First-principles data

| formula | space group | system | functional | remark | result | observed |
|---|---|---|---|---|---|---|
| GaInPSb | Pmm2, No. 25 | - | SevenNet-l3i5 (machine-learned potential) | - | ΔH_mix relative to Ga2PSb (P-4m2) and In2PSb (P-4m2) -3.085 meV per atom | - |
| beta-Ag2Te | P21/c | - | r²SCAN | - | electronic DOS in a window of about ±0.4 eV centered on the Fermi energy 0.118 states/eV per atom | - |
| Al4CuIr (100) surface | I422, No. 97 | 6.1 Å thick film | PBE | - | avg. NN distance rNN 2.477 angstrom; vertical distance between the film's topmost and bottommost nuclei 5.067 angstrom; shortest nearest-neighbor distance 2.450 angstrom | - |
| β-Si3N4 (0001) surface | P63/m, No. 176 | 4.4 Å thick film | AM05 | - | electron affinity χ 4.55 eV | Si3N4 (amorphous): electron affinity = 2 eV |
| Zn3HgCdS5 (11-20) surface | R3m, No. 160 | 3.9 Å thick film | r²SCAN | doubtful: it includes the strain energy of another functional's geometry | surface energy 0.33 J/m2 | - |
| Hf2CSn MAX phase | - | v(Sn)^{×}, 32 atoms per supercell | r²SCAN | - | mean outward relaxation of the nearest neighbours around the defect -0.014 angstrom; largest displacement of a host atom 0.062 angstrom | - |
| PtRb2I6 | Fm-3m, No. 225 | - | HSE06@PBE | - | calculated direct band gap 1.146 eV | band gap = 1.33 eV (powder) |
| Bi4Sb4Te5Se7 | P2/m, No. 10 | - | RPBE+D3 | doubtful: it includes the strain energy of another functional's geometry | formation energy -0.27 eV atom⁻¹ | - |